Simulation summary

Task: estimate the DFT-LDA result for Sn2PtS6 (P-3m1) (remark: without LO-TO splitting).
Answer: ω_max(Γ) 354 cm⁻¹

Task: estimate the GGA-PBE result for TiNbRu2 (P4/mmm) (remark: without LO-TO splitting).
Answer: ω_max(Γ) 289 cm⁻¹

Task: estimate the SevenNet-l3i5 (machine-learned potential) result for Li2LuInO4 (I-4m2) (remark: without LO-TO splitting).
Answer: ω_max(Γ) 502 cm⁻¹

Task: estimate the revPBE result for Li2CuSb (F-43m) (+1% biaxial strain in the (001) plane) (remark: without LO-TO splitting).
Answer: ω_max(Γ) 340 cm⁻¹

Q: What does r²SCAN give for CuInSe2 (P-4m2) (-1% biaxial strain in the (001) plane) (remark: without LO-TO splitting)?
A: The ω_max(Γ) is 212 cm⁻¹.
In experiments on unstrained CuInSe2 (I-42d), the highest zone-centre phonon is 212 cm⁻¹ (unpolarised far-infrared reflectivity).

Q: What does MACE-MPA-0 (machine-learned potential) give for tetragonal tungsten disilicide (I4/mmm, tetragonal) (-2.4% equibiaxial strain in (001), other strain components zero) (remark: without LO-TO splitting)?
A: The ω_max(Γ) is 438 cm⁻¹.
Experiment gives WSi2 (I4/mmm) a highest zone-centre phonon of 450 cm⁻¹ (film, Raman scattering).

Q: What does PET-MAD-S 1.6+D3(BJ) (machine-learned potential) give for Sc4AlN5 (C2/m) (remark: without LO-TO splitting)?
A: The ω_max(Γ) is 678 cm⁻¹.

Task: estimate the CHGNet 0.3.0 (machine-learned potential) result for SnSi₃ (R3m, rhombohedral) (ε_[0001] = +1.5%, uniaxial) (remark: without LO-TO splitting).
Answer: ω_max(Γ) 332 cm⁻¹